{"formula": "Zn2GeP2I2", "sg": "C2", "xc": "HSE06@PBE", "computed band gap [eV]": 1.45}
{"formula": "AlTaO4", "sg": "P2/c", "xc": "RPBE", "computed band gap [eV]": 3.71}
{"formula": "tetragonal Cd5S2SeTe2", "sg": "I-4m2", "case": "[001] axis strained uniaxially by +2.4%", "xc": "LAK", "computed band gap [eV]": 0.94}
{"formula": "monoclinic ordered Cs0.8Rb0.2F", "sg": "C2/m", "xc": "HSE06@PBE", "computed band gap [eV]": 7.24}
{"formula": "trigonal ScCu2GaO4", "sg": "P-3m1", "xc": "GW (G0W0@PBE)", "computed band gap [eV]": 2.21}
{"formula": "trigonal CdAl2SnO6", "sg": "P-3m1", "case": "(0001)-plane biaxial strain: -0.75%", "xc": "PBE0", "computed band gap [eV]": 1.22}
{"formula": "cubic Ta5W3", "sg": "Im-3m", "xc": "WC", "computed band gap [eV]": 0.00}
{"formula": "rhombohedral aluminium sulphide", "sg": "R-3", "case": "in the unit cell of Cr2S3", "xc": "HSE03", "computed band gap [eV]": 2.90, "lab value": "unstrained Al2S3 (α, P61): band gap = 4.1 eV (300 K)"}
{"formula": "orthorhombic HfSn3O8", "sg": "Cmmm", "case": "-1.5% (001) biaxial strain, out-of-plane dimension fixed", "xc": "DFT-PBEsol", "computed band gap [eV]": 1.83}
{"formula": "hexagonal WReS2Se2", "sg": "P-6m2", "case": "at a pressure of 2 GPa", "xc": "optB88-vdW", "computed band gap [eV]": 0.00}
{"formula": "orthorhombic NbMo3S8", "sg": "Imm2", "case": "[100] axis strained uniaxially by -2.4%", "xc": "DFT (LDA)", "computed band gap [eV]": 0.00}
{"formula": "cubic barium monotelluride", "sg": "Fm-3m", "case": "in the unit cell of BaSe", "xc": "PBE0@PBE", "computed band gap [eV]": 2.46}
{"formula": "tetragonal SrAl2HfO6", "sg": "I-42m", "xc": "HSE06@PBE", "computed band gap [eV]": 5.06}
{"formula": "trigonal ordered MoSe1.5Te0.5", "sg": "P3m1", "case": "[11-20] axis strained uniaxially by -1.5%", "xc": "HSE06@PBE", "computed band gap [eV]": 1.01, "lab value": "MoSe1.5Te0.5 (alloy, P63/mmc): optical gap = 1.42 eV (1 layer, photoluminescence peak)"}
{"formula": "trigonal MgZn2Te3", "sg": "P3m1", "xc": "TASK", "computed band gap [eV]": 2.78}
{"formula": "WMoO6", "case": "sheet, -1% biaxial strain in its plane", "xc": "DFT-HSE06", "computed band gap [eV]": 2.35}
{"formula": "AsSbSeTe2", "case": "2D sheet", "xc": "DFT-HSE06", "computed band gap [eV]": 1.05}
{"formula": "hexagonal InNbS4", "sg": "P-6m2", "case": "+2.4% (0001) biaxial strain, out-of-plane dimension fixed", "xc": "DFT (LDA)", "computed band gap [eV]": 0.00}
{"formula": "rhombohedral ordered Mg0.5Cd0.5S", "sg": "R-3m", "case": "+1.5% (0001) biaxial strain, out-of-plane dimension fixed", "xc": "DFT-PBE", "computed band gap [eV]": 1.32}
{"formula": "cubic RuCoAl2", "sg": "Fm-3m", "xc": "WC", "computed band gap [eV]": 0.00}
{"formula": "tetragonal stannic sulfide", "sg": "I4/m", "xc": "PBE+D3(BJ)", "computed band gap [eV]": 0.21, "lab value": "SnS2 (berndtite, P-3m1): band gap = 2.1 eV"}
{"formula": "pyrochroite MnH2O2", "sg": "P-3m1", "xc": "rev-vdW-DF2", "remark": "not the ground state", "computed band gap [eV]": 0.53}
{"formula": "tetragonal ordered W0.75Mo0.25O3", "sg": "P4/mmm", "case": "under uniaxial strain of -3% in the [100] direction, other dimensions fixed", "xc": "DFT-PBEsol", "remark": "doubtful: the gap is so narrow that the bands may be crossed or inverted", "computed band gap [eV]": 0.14}
{"formula": "trigonal GaAl2AsSb2", "sg": "P3m1", "case": "(0001)-plane biaxial strain: -2.25%", "xc": "GW (G0W0@PBE)", "computed band gap [eV]": 0.80}